Simulation summary

According to GGA-PBEsol, rutile GeO2 (P42/mnm) (at 8 GPa) has an a-axis length of 4.367 Å, a c-axis length of 2.871 Å, a density of 6.348 g/cm³, a mean NN distance of 1.873 Å, a distance from oxygen to the closest atom in its first coordination shell of 1.873 Å and a longest O bond length in the first coordination shell of 1.885 Å. In the lab, GeO2 (rutile, P42/mnm) at ambient pressure shows a = 4.39, c = 2.86 Å. In the lab, GeO2 (tetragonal, P42/mnm) at ambient pressure shows a density of 6.24 g/cm³.
According to GGA-PBEsol, beta-plumbous fluoride has an a-axis length of 5.893 Å, a density of 7.959 g/cm³ and a mean NN distance of 2.552 Å. Experimentally, it has a = 5.94 Å (diffraction) and a density of 7.79 g/cm³ (fluorite, single crystal, 300 K, X-ray density).
According to GGA-PBEsol, B2 NiAl (Pm-3m) has an a-axis length of 2.863 Å, a density of 6.064 g/cm³, a mean NN distance of 2.479 Å, a distance from aluminum to the closest atom in its first coordination shell of 2.479 Å and a longest Al bond length in the first coordination shell of 2.479 Å. Experiment gives it a = 2.881 Å (B2) and a density of 5.86 g/cm³.
According to GGA-PBEsol, C54 titanium disilicide (#70) (-0.75% uniaxial strain along [010]) has an a-axis length of 4.765 Å, a length of lattice vector b of 8.120 Å, a c-axis length of 8.498 Å, a density of 4.203 g/cm³, a mean NN distance of 2.522 Å and a distance from titanium to the closest atom in its first coordination shell of 2.534 Å. As measured, TiSi2 (Fddd) has a = 4.8, b = 8.27, c = 8.55 Å (quoted from Rosenkranz and Frommeyer, on the paper's own axes). As measured, unstrained TiSi2 (Fddd) has a density of 4.043 g/cm³.